Calculated properties

At the HSE06 level, the rubidium silver telluride RbAg<sub>3</sub>Te<sub>2</sub> in P-3m1 ((0001) biaxial strain, ε = +1.6%) shows a calculated E<sub>g</sub>^dir of 2.807 eV. Experimentally, CdPtF6 (R-3) has a volume of 13.82 Å³/atom (diffraction). At the PET-OMat-S (machine-learned potential) level, CdPtF6 in R-3 shows a volume per atom of 15 Å^3/atom. According to PET-OMat-S (machine-learned potential), ordered AlAs<sub>0.5</sub>P<sub>0.5</sub> in R3m (remark: without LO-TO splitting) has a maximum zone-center phonon frequency (no LO-TO splitting) of 434 cm⁻¹. According to r2SCAN, GaAl3N3P in Amm2 (at 6 GPa) has a lowest ω<sub>opt</sub>(Γ) (< 0 if imaginary) of 103.8 cm⁻¹. At the DD-r2SCANH level, KNaCu2Se2 in P-3m1 shows a calculated electronic band gap of 1.4 eV. According to r2SCAN, CoPbF6 in R-3 has a volume per atom of 14 Å^3/atom. At the rVV10 level, tin(IV) sulfide in P2<sub>1</sub>/c shows a volume per atom of 28 Å^3/atom. At the r2SCAN level, Al<sub>4</sub>GaN<sub>2</sub>Sb<sub>3</sub> in I-4m2 shows a DOS within ~0.2 eV of E<sub>F</sub> of 0.354 states/eV per atom. According to PBEsol, In<sub>4</sub>NAs<sub>3</sub> in R3m ((0001) biaxial strain, ε = -1.6%) has a lowest ω<sub>opt</sub>(Γ) (< 0 if imaginary) of 31.45 cm⁻¹. At the r2SCAN level, Fe<sub>3</sub>Pb intermetallic in P6<sub>3</sub>/mmc shows a unit-cell parameter a of 5.707 Å, a unit-cell edge length c of 4.348 Å, a density ρ of 10.15 g/cm3 and a nearest-neighbor distance averaged over all atoms of 2.555 Å. According to r2SCAN+D3(BJ), LiAl2BiO6 in R3 has a highest Γ-point phonon frequency of the simulation cell of 721.5 cm⁻¹. At the HSE06 level, Pd<sub>2</sub>PtSn intermetallic in P4/mmm shows a volume per atom of 16 Å^3/atom. According to HISS, L21 AlFeCo<sub>2</sub> ((001) biaxial strain, ε = -2%) has a calculated electronic band gap of 0.0 eV. At the PET-OMat-S (machine-learned potential) level, Zn<sub>5</sub>MgS<sub>3</sub>Se<sub>3</sub> in P3m1 shows an elastic tensor component C<sub>44</sub> of 23.51 GPa, a Hill-averaged Poisson ratio of 0.299, an aggregate compressional wave velocity V<sub>P</sub> of 4.771 km s⁻¹, a S-wave velocity of the polycrystalline material of 2.556 km s⁻¹ and a Θ<sub>D</sub> (elastic) of 301.6 K. At the r2SCAN level, CaBiSbTiO<sub>6</sub> in R3 (remark: doubtful: two programs disagree under PBEsol) shows an orientationally averaged effective hole mass (harmonic average) of 4.842 mₑ. At the r2SCAN level, the lutetium copper oxide LuCuO<sub>2</sub> in P6<sub>3</sub>/mmc shows a lowest ω<sub>opt</sub>(Γ) (< 0 if imaginary) of 29.24 cm⁻¹, a relative permittivity ε<sub>r</sub> (electronic contribution, averaged over directions) of 4.796, an orientationally averaged refractive index in the long-wavelength limit of 2.190 and a birefringence (n<sub>e</sub> − n<sub>o</sub>) of -0.176. In experiments on InNbO4 (P2/c), the highest zone-centre phonon is 817 cm⁻¹ (powder, Raman spectroscopy). According to r2SCAN, indium orthoniobate in I-4m2 (remark: without LO-TO splitting) has a maximum zone-center phonon frequency (no LO-TO splitting) of 663 cm⁻¹. Measurements on LaVO4 (P21/c) at ambient pressure find a volume of 13.91 Å³/atom (diffraction). At the PBEsol level, lanthanum orthovanadate in I4<sub>1</sub>/a (1.5 GPa) shows a volume per atom of 13 Å^3/atom. At the r2SCAN level, wolframite-type scandium orthotantalate ((010) biaxial strain, ε = -0.75%) (remark: without LO-TO splitting) shows a maximum zone-center phonon frequency (no LO-TO splitting) of 838 cm⁻¹. According to vdW-DF3-opt2, the calcium cadmium aluminum oxide CaCdAl<sub>8</sub>O<sub>14</sub> in C2 (uniaxial ε_[010] = +1.5%, ε<sub>⊥</sub> = 0) has a calculated electronic band gap of 3.2 eV. According to PET-OMat-S+D3(BJ) (machine-learned potential), Ge<sub>2</sub>Sn<sub>3</sub>S<sub>4</sub>Se<sub>6</sub> in P3m1 has an elastic tensor component C<sub>44</sub> of 7.49 GPa and a Hill-averaged Poisson ratio of 0.303. At the PBEsol+DMFT level, B11 TiAu in P4/nmm shows a largest paramagnetic-state d-shell local moment at long times of 0.081 μ_B, a largest instantaneous d-shell magnetic moment of 1.660 μ_B and a mass enhancement factor of 1.154. According to BEEF-vdW, Ti<sub>2</sub>Pd<sub>3</sub>Ag intermetallic in P4mm (lattice fixed to that of Hf<sub>2</sub>Pd<sub>3</sub>Ag) has a DOS within ~0.2 eV of E<sub>F</sub> of 0.573 states/eV per atom. At the r2SCAN level, the scandium ruthenium cobalt phosphide ScRuCoP<sub>2</sub> in I-4m2 shows a unit-cell parameter a of 3.799 Å, a unit-cell edge length c of 9.421 Å, a density ρ of 6.521 g/cm3 and a nearest-neighbor distance averaged over all atoms of 2.379 Å.